Computed values

[hybrid DFT (HSE06)] orthorhombic tin monosulfide(010) (Pnma), 4.0 Å thick film: electron affinity = 3.63 eV; vs observed: SnS (Pnma): electron affinity 3.65 eV (single crystal, 300 K, XPS and IPES)
[DFT (PBEsol)] γ-stannous fluoride(001) (P4_12_12), 8.2 Å thick film: electron affinity = 2.19 eV
[DFT (PBEsol)] In2AlGaP4 (Cm), (010) surface, 10.1 Å film: electron affinity = 4.33 eV
[PW91] Li2TaSbO6 (R-3), (11-20) surface, 7.8 Å film: electron affinity = 5.15 eV
[r²SCAN+D4] stishovite (silica), (001) surface plane, 4.0 Å thick film: electron affinity = 4.79 eV; vs observed: SiO2 (amorphous): electron affinity 0.9 eV (300 K, approximate)
[HSE03] gamma-CuI (F-43m), (110) surface, 18.9 Å film: electron affinity = 2.80 eV; vs observed: CuI (F-43m): electron affinity 3 eV
[DFT (PBEsol)] WZ aluminum arsenide(10-10), 17.4 Å thick film: electron affinity = 3.88 eV; vs observed: AlAs (zincblende, F-43m): electron affinity 3.5 eV (298 K)
[hybrid DFT (HSE06)] In2GaAs3(11-20) (P3m1), 6.4 Å thick film: electron affinity = 4.30 eV
[DFT (PBEsol)] CdZnS2(11-20) (R3m), 3.9 Å thick film: electron affinity = 3.64 eV
[DFT (PBE)] zincite (zinc oxide), (10-10) surface plane, 11.4 Å thick film: electron affinity = 4.90 eV; vs observed: electron affinity 4.6 eV ((10-10) face)
[HSE06@PBE] InGa5Se3Te2S, two-dimensional structure (remark: doubtful): electron affinity = 3.46 eV
[DFT (PBE)] ScZnAlO4(11-20) (R3m), 6.4 Å thick film: electron affinity = 2.76 eV
[DFT (PBEsol)] titanium dioxide(001) (Pnma), 4.5 Å thick film: electron affinity = 4.21 eV; vs observed: TiO2 (phase not stated): electron affinity 4.2 eV (approximate, solar cell photoanode)
[DFT (r2SCAN)] BeZn2S2Se(010) (Imm2), 11.1 Å thick film: electron affinity = 2.86 eV
[DFT (PBE)] AlBN2, (11-20) film, about 7 Å thick: electron affinity = 2.52 eV
[DFT (PBE)] As2Sb2Se3Te3, two-dimensional structure (remark: doubtful): electron affinity = 4.18 eV
[PBE0@PBE] SnGeBi4Te8 (C2/m), two-dimensional structure, 2 monolayers: electron affinity = 3.93 eV
[DFT (PBE)] zinc metasilicate(001) (C2/m), 11.0 Å thick film: electron affinity = 4.65 eV
[r²SCAN+D4] InGaSSe (P3m1), two-dimensional structure, 3 monolayers (remark: doubtful): electron affinity = 4.44 eV
[DFT (r2SCAN)] GaAlP2 (Pmc21), (110) surface, 10.0 Å film: electron affinity = 3.80 eV
[DFT-LDA] GST124 (R3m), two-dimensional structure, 1L (remark: doubtful): electron affinity = 4.91 eV
[r²SCAN+rVV10] titanium monosulfide(11-20) (P-6m2), 6.5 Å thick film: electron affinity = 3.75 eV
[DFT (r2SCAN)] PbCdSSe(11-20) (R3m), 6.1 Å thick film: electron affinity = 3.30 eV
[PBE+D3] sodium tetrasulfide(110) (I-42d), 10.3 Å thick film: electron affinity = 3.59 eV
[PW91] C3Si (R3m), (11-20) surface, 5.7 Å film: electron affinity = 4.52 eV
[DFT (PBEsol)] Li4NH (I41/a), (110) surface, 6.8 Å film: electron affinity = 1.58 eV
[DFT (PBEsol)] SnGe(110) (F-43m), H-capped slab of thickness 4.4 Å: electron affinity = 3.53 eV
[DFT-LDA] Si2CGe(010) (Cm), 3.4 Å thick film: electron affinity = 4.27 eV
[DFT (r2SCAN)] barium orthostannate, (001)-cut slab, about 13 Å thick, with strontium in place of the outermost barium: electron affinity = 1.26 eV
[DFT (PBEsol)] m-hafnium oxide(010), 7.8 Å thick film: electron affinity = 1.81 eV; vs observed: HfO2 (phase not stated): electron affinity 2.7 eV
[DFT (PBE)] lead oxalate (P-1), two-dimensional structure, 2 monolayers: electron affinity = 2.78 eV
[DFT-LDA] rh-indium oxide(0001), 4.9 Å thick film: electron affinity = 5.04 eV; vs observed: In2O3 (Ia-3): electron affinity 4.5 eV